DFT results

NVZr3 [Cmcm, no. 63] / GGA-PBE / energy of formation: -0.64 eV per atom
NbReS2Te2 [P-6m2] / PBE+D3(BJ) / energy of formation: -0.56 eV per atom
ordered Sn0.25Si0.75 [R3m, no. 160] / GGA-PBEsol / energy of formation: 0.13 eV per atom
Bi2CaMn [I-4m2, no. 119], +1.5% uniaxial strain along [100] / GGA-PBEsol (remark: doubtful) / density of states within about 0.2 eV of the Fermi level: 0.266 states/eV per atom
AgIn3 [P63/mmc, no. 194] / GGA-PBEsol / energy of formation: 0.10 eV per atom
GaN, 2D form / GGA-PBE (remark: without LO-TO splitting) / top optical phonon: 698 cm⁻¹
KLaHf2O6 [Fm-3m] / GGA-PBE / energy relative to the Amm2 structure: 93.54 meV/atom
Cd3PSb [Pmm2, no. 25], +1% biaxial strain in the (001) plane / GGA-PBEsol / volume: 26.4 Å³ per atom
ordered PbTi0.5Hf0.5O3 [Pmm2, no. 25] / r²SCAN (remark: doubtful) / mean electron mass: 1.26 electron masses
ordered MgGa0.5Al1.5O4 [C2/m, no. 12], -0.8% biaxial strain in the (100) plane / DFT-LDA / mean electron mass: 0.33 electron masses
Cu2O [Pn-3m, no. 224], -0.75% biaxial strain in the (001) plane / GGA-PBEsol / energy relative to the unstrained cell: 0.232 meV/atom / mean in-plane stress, positive in tension: -0.308 GPa
zinc-blende Si0.5Ge0.5 [F-43m, no. 216] / PBE0 / theoretical band gap: 1.77 eV [lab value: Si0.5Ge0.5 (alloy, amorphous): optical gap 1.43 eV (film, hydrogenated a-Si,Ge:H, about 50 at.% Ge, magnetron sputtered, Tauc plot)]
BiInS2 [P-6m2, no. 187] / GGA-PBE / lowest optical phonon at the zone centre (negative if imaginary): -55.79 cm⁻¹
Bi2LiPPt4 [P4/mmm, no. 123] / GGA-PBEsol / theoretical band gap: 0.00 eV
FeLa2O6Ti [P4/mmm, no. 123] / GGA-PBEsol / density of states within about 0.2 eV of the Fermi level: 0.395 states/eV per atom / spin polarisation near the Fermi level: -59.56 % / largest spin moment on one atom: 1.658 μB
InAlSb2 [P3m1] / GGA-PBEsol / theoretical band gap: 0.41 eV
Au5HCl4 [I4/mmm], at 1.5 GPa / PET-OMat-S+D3(BJ) (machine-learned potential) / volume: 22.3 Å³ per atom
CoTe [P63/mmc] / GGA-PBE (remark: doubtful) / energy of formation: 0.03 eV per atom [lab value: formation enthalpy -37.6 kJ/mol (NiAs type, 298 K)]
LuO4Ta [Cmmm, no. 65] / WC (remark: without LO-TO splitting) / top optical phonon: 812 cm⁻¹
Ag3Zn [Pm-3m, no. 221], on the lattice of Pt3Zn / rev-vdW-DF2 / lowest optical phonon at the zone centre (negative if imaginary): 127.0 cm⁻¹
N2TaTi [P-6, no. 174], +1.5% biaxial strain in the (0001) plane / MACE-MPA-0 (machine-learned potential) / energy relative to the unstrained cell: 7.650 meV/atom / mean in-plane stress, positive in tension: 7.369 GPa
SSe5Zn6 [Cm, no. 8] / rSCAN (remark: doubtful: it includes the strain energy of another functional's geometry) / energy of formation: -0.86 eV per atom
MgGeP2 [I-42d] / GGA-PBE / volume: 22.5 Å³ per atom
anatase O2Ti [I41/amd, no. 141], +1.6% biaxial strain in the (100) plane / CHGNet 0.3.0 (machine-learned potential) / volume: 11.9 Å³ per atom [lab value: unstrained O2Ti (I41/amd): volume 11.17 Å³/atom (diffraction)]
ordered HfS1.5Se0.5 [P3m1, no. 156], at 4 GPa / PBE+D3(BJ) / volume: 20.5 Å³ per atom
O4SSn, 2D form, -1% biaxial strain in its plane / HSE06@PBE / electron affinity: 3.30 eV
ordered Hf0.8Ti0.2N [R-3m, no. 166] / SevenNet-l3i5 (machine-learned potential) / elastic constant C44: 143.1 GPa / Poisson's ratio (Hill average): 0.303 / longitudinal speed of sound in a polycrystal: 5.846 km/s / transverse speed of sound in a polycrystal: 3.110 km/s / elastic Debye temperature: 460.8 K
Ge2HfO16SiSn4 [Fmmm, no. 69] / r²SCAN / longest distance from Ge to its first shell of neighbours: 2.019 Å
Sr4IrNiO8 [Cmmm] / r²SCAN / largest spin moment on one atom: 1.730 μB
Al2O6SrZr [R32, no. 155] / GGA-PBEsol (remark: doubtful) / mean electron mass: 1.77 electron masses
GeHf2O8Ta [Pmm2, no. 25], at 3 GPa / GGA-PBEsol / volume: 10.5 Å³ per atom
TiSiO4 [Cmmm], -3% biaxial strain in the (001) plane / GGA-PBE / theoretical smallest direct gap: 1.227 eV